Calculated properties

Na2SO4 in Cmcm
functional: r2SCAN
average volume per atom: 12.3 Å³/atom
measured: volume 12.57 Å³/atom (diffraction)

indium gallium oxide (In3GaO6) in R3, +1.6% isotropic strain within the (10-10) plane
functional: PBEsol
length of lattice vector c: 14.46 angstrom
theoretical density: 6.968 g/cc
average nearest-neighbor distance: 2.058 angstrom
shortest In nearest-neighbour distance: 2.116 angstrom
longest In–neighbour distance in the first coordination sphere: 2.318 angstrom
out-of-plane strain normal to (10-10): -1.393 %

Al2Cd in I4/mmm
functional: PBE+D3(BJ)
average electron speed at the Fermi level: 13.40 10⁵ m/s

klockmannite CuSe, +1% isotropic strain within the (0001) plane
functional: PBE+D4
density of electronic states g(E) within roughly 0.4 eV on either side of the Fermi level: 0.357 states/eV per atom

Ni3PdGeSi3 in Pm, -2.25% (100) biaxial strain, out-of-plane dimension fixed
functional: PBEsol
density of electronic states g(E) within roughly 0.2 eV on either side of the Fermi level: 0.257 states/eV per atom
strain energy: 16.78 meV/atom
mean in-plane stress (negative in compression): -9.697 GPa

BP, two-dimensional crystal
functional: PBE
lowest Γ-point phonon frequency excluding acoustic modes (imaginary reported as negative): 289.3 1/cm

Cd2SSe in R-3m
functional: PBE
theoretical density: 6.261 g/cc
average nearest-neighbor distance: 2.796 angstrom
lattice parameter a: 3.976 angstrom
length of lattice vector c: 19.52 angstrom
average Cd-site bond length (6 nearest neighbors): 2.814 angstrom

yttrium scandium indium nitride (YSc2In2N5) in R-3m
functional: PBEsol
CBM effective mass: 0.57 m_0